Computed values

crystal; space group; case; theory; remark; result; measured
3R-MoSSe; R3m; +2% uniaxial strain along [11-20]; LDA (VWN); -; calculated electronic band gap 0.6 eV; MoSSe (P3m1): optical gap = 1.78 eV (film, 1 layer, 0 K, photoluminescence of the neutral exciton)
Cd2Sn2MgS5; Imm2, No. 44; -; GGA-PBEsol; -; "a-axis lattice constant 3.873 angstrom; lattice parameter b 5.533 angstrom; cell parameter along the c axis 19.50 angstrom; mass density 5.141 g/cc; mean nearest-neighbour (NN) spacing 2.704 angstrom; shortest center-to-vertex distance in the S coordination polyhedron 2.582 angstrom"; -
NbTaCN; Cm, No. 8; -2.4% strain applied along the [100] axis; PET-MAD-S 1.6 (machine-learned potential); -; atomic volume 11 Å3/atom; -
NbZrHf2O8; Pmm2, No. 25; +2% biaxial strain parallel to (001); GGA-PBEsol; -; "d_max from O to its first coordination shell 2.614 angstrom; strain along the (001) plane normal -0.820 %"; -
fluorite-type CuAl2; Fm-3m, No. 225; +1% biaxial strain parallel to (111); LDA; -; atomic volume 15 Å3/atom; unstrained CuAl2 (I4/mcm): volume = 14.96 Å³/atom (diffraction)
Ti2CaSrO6; P4/mmm, No. 123; -; r²SCAN; -; calculated electronic band gap 2.3 eV; -
Cd3STe2; I4/mmm, No. 139; -; GGA-PBE; -; atomic volume 26 Å3/atom; -
PtIrW2; Pmm2, No. 25; biaxially strained by -2.25% in the (100) plane, cell otherwise fixed; WC; -; "electronic DOS in a window of about ±0.2 eV centered on the Fermi energy 0.475 states/eV per atom; average electron speed at the Fermi level 5.312 10⁵ m/s"; -
PbInLi2; Fm-3m, No. 225; -; revPBE; doubtful; "electronic DOS in a window of about ±0.2 eV centered on the Fermi energy 0.412 states/eV per atom; average electron speed at the Fermi level 10.60 10⁵ m/s"; -
alpha-zirconium; P6_3/mmc, No. 194; -1.5% biaxial strain parallel to (10-10); r²SCAN; -; calculated electronic band gap 0.0 eV; unstrained Zr (hexagonal, P63/mmc): band gap = 0 eV (a metal, no gap)
SiGe; Amm2, No. 38; -1.2% biaxial strain parallel to (100); GGA-PBE; -; calculated E_g^dir 0.423 eV; -
cubic perovskite magnesium metastannate; -; under 10 GPa pressure; WC; -; calculated electronic band gap 1.3 eV; MgSnO3 (phase not stated): optical gap = 3.38 eV (film, direct allowed, spray-deposited from 1:1 Mg:Sn solution, annealed at 500 C, Tauc plot)